Computed values

At the r2SCAN+U level, Na2TlCrO4 in I-42m shows a volume of 15 Å³/atom.
At the r2SCAN meta-GGA level, tetragonal Li2PbMgO4 in I-4m2 shows a net magnetic moment of 0.0 μB/atom.
At the r2SCAN+rVV10 level, CaGdAgS3 in C2/c shows a net magnetic moment of 0.0 μB/atom.
Experimentally, Ag3AsSe3 (R3c) has a formation enthalpy of -101.8 kJ/mol (powder, 298 K, EMF with solid electrolyte). At the DFT (PBE) level, rhombohedral Ag3AsSe3 in R3c shows a formation energy of -0.1 eV/atom.
According to r2SCAN meta-GGA, tetragonal CsRb3S2 in P-4m2 has a net magnetic moment of 0.0 μB/atom.
According to r2SCAN meta-GGA, orthorhombic Er2AlGe2 in Immm has a formation energy of -0.8 eV/atom.
According to r2SCAN meta-GGA, Gd4CO4 in R-3m has a density of 8.61 g/cm³, an energy above competing phases of 32 meV/atom and a cohesive energy of 6.73 eV/atom.
At the r2SCAN+rVV10 level, monoclinic LiLa(CO3)2 in C2/c shows a formation energy of -2.4 eV/atom.